Simulation summary

According to r²SCAN, Bi4Sb2Se4S2Te3 (P-1, no. 2) (remark: doubtful: it includes the strain energy of another functional's geometry) has an energy of mixing from Bi6Se4S2Te3 and Sb6Se4S2Te3 in the P-1 structure of -3.006 meV/atom.
At the N12-SX level, a (100) slab of Ba4As2O (I4mm, no. 107) (film thickness 10.1 Å) shows a calculated smallest direct gap of 0.842 eV.
At the r²SCAN level, NiCdF4 (Cmmm, no. 65) (remark: doubtful) shows a hole mass (harmonic mean over directions) of 9.303 m_e.
According to mBEEF, a (110) slab of Sc8C2N3 (C2/m, no. 12) (film thickness 16.6 Å) has a density of states within about 0.2 eV of the Fermi level of 0.617 states/eV per atom.
At the r²SCAN level, BaY2O2 (I4/mmm) shows a lattice constant a of 3.979 Å, a lattice constant c of 18.41 Å, a density of 3.954 g/cm³, a mean distance to the nearest neighbour of 2.586 Å and a shortest distance between two atoms of 2.238 Å.
At the r²SCAN+D3(BJ)-ATM+SOC level, a sheet of SnTeS4 (C2/m) (3 layers) shows an ionization energy of 5.97 eV.
At the HSE06+D3(BJ) level, lead at the tin position in SnWS2Se2 (P-6m2, no. 187) (sublattice concentration 1/4) shows a density of states within about 0.4 eV of the Fermi level of 0.241 states/eV per atom.
At the GGA-PBEsol level, HfSr6O8 (Fm-3m, no. 225) shows a longitudinal speed of sound in a polycrystal of 5.659 km/s, a transverse speed of sound in a polycrystal of 3.311 km/s and an elastic Debye temperature of 424.6 K.
According to optPBE-vdW, trirutile nickel tantalate has a largest spin moment on one atom of 1.562 μB. Experiment gives NiTa2O6 (P42/mnm) an ordered moment of 1.6 μB (for Ni, 1.5 K, neutron powder diffraction).
At the HSE level, the (010) surface of Ca2MnO4 (Pbam) (13.9 Å film) shows a largest spin moment on one atom of 2.823 μB.
According to mBEEF, the (11-20) surface of KRhSe2 (R3m) (3.8 Å film) (remark: doubtful) has a work function of 3.87 eV.
According to GGA-PBEsol, a (110) slab of Sn3ZnMg4 (P4/mmm, no. 123) (film thickness 9.1 Å) has a calculated band gap of 0.00 eV.